ZrV₂C₂ (space group R3̄m) | PET-MAD-S 1.6 (machine-learned potential) | formation energy -0.63 eV per atom
B1 titanium monocarbide | HSE06 | density of states within about 0.4 eV of the Fermi level 0.096 states/eV per atom
ω-niobium metal (space group P6/mmm), +1.5% strain applied along the [11̄00] axis | PBEsol | density of states within about 0.2 eV of the Fermi level 0.933 states/eV per atom | mean Fermi velocity 4.519 10⁵ m/s | energy relative to the unstrained cell 1.944 meV/atom | uniaxial stress, positive in tension 2.455 GPa
Cs3Au3P2 (space group R-3m) | r2SCAN | formation energy -0.62 eV per atom
KAuSe₂ (space group P4/mbm) | PET-MAD-S 1.6 (machine-learned potential) | volume 27.9 Å³ per atom [measured: volume = 27.16 Å³/atom (diffraction)]
Sb₃GaP₄ (space group P3m1) | HSE06 | mean electron effective mass 0.45 electron masses
ScIr2Ga4 (space group R-3m) | PBEsol | calculated band gap 0.00 eV
ZrNbW2N4 (space group Pmm2) | r2SCAN | lattice constant a 2.949 Å | lattice constant b 5.649 Å | lattice constant c 5.110 Å | density 11.86 g/cm³ | mean distance to the nearest neighbour 2.174 Å
W₄Si₃C (space group Fmm2) | OFR2 | formation energy 0.15 eV per atom
V₃Au₅ (space group Amm2) | PET-OMat-S (machine-learned potential) | formation energy 0.06 eV per atom
Rb₂MnSnS₄ (space group I4̄2m) | N12 | largest spin moment on one atom 4.134 μB
CaSc2PdPt (space group Cmcm) | r2SCAN | volume 22.6 Å³ per atom
Ag₂HgCl₂Br₂ (space group C2), shear strain of +3.38% between the [001] and [010] directions | evGW@r2SCAN | calculated smallest direct gap 3.587 eV
Cd₃Hg₂Se₅ (space group I4̄m2), under uniaxial strain of +2% in the [100] direction, other dimensions fixed | r2SCAN | energy relative to the unstrained cell 2.707 meV/atom | uniaxial stress, positive in tension 1.474 GPa
LuHAt₂ (space group P6₃/mmc) | rVV10+SOC | calculated smallest direct gap 1.785 eV
Sr₅Se₂S₂Te (space group Cm) | PBEsol | hole mass (harmonic mean over directions) 0.437 m_e | highest zone-centre vibration of the computed cell 215.3 cm⁻¹ | energy of mixing from Sr5Se4Te and Sr5S4Te in the I4/m structure 4.108 meV/atom
MgZnGeSe4 (space group I-4) | SevenNet-l3i5 (machine-learned potential) | elastic constant C44 21.65 GPa | highest zone-centre vibration of the computed cell 281.4 cm⁻¹ | Poisson's ratio (Hill average) 0.294 | longitudinal speed of sound in a polycrystal 3.568 km/s | transverse speed of sound in a polycrystal 1.927 km/s | elastic Debye temperature 216.2 K
antiperovskite tetramanganese nitride | rev-vdW-DF2 | density of states within about 0.4 eV of the Fermi level 1.335 states/eV per atom | spin polarisation near the Fermi level 16.29 % | largest spin moment on one atom 3.616 μB [measured: ordered moment = 3.9 μB (for Mn, corner site, neutron diffraction)]
VWO₂ (space group R3̄m) | HSE06 | lowest optical phonon at the zone centre (negative if imaginary) 147.7 cm⁻¹
In2B3N5 (space group I-4m2), at 2 GPa | r2SCAN | lowest optical phonon at the zone centre (negative if imaginary) 37.76 cm⁻¹
La₄Ti₄SiGeO₁₈ (space group Cm) | PBEsol | formation energy -3.18 eV per atom
Pb₅S₂Se₃ (space group R3m) | PBEsol0+SOC | calculated smallest direct gap 2.352 eV
V₂Ag (space group Fmmm) | PET-MAD-S 1.6 (machine-learned potential) | lowest optical phonon at the zone centre (negative if imaginary) 44.64 cm⁻¹
CaGeF6 (space group Fm-3m) | PBE0-1/3 | calculated smallest direct gap 10.58 eV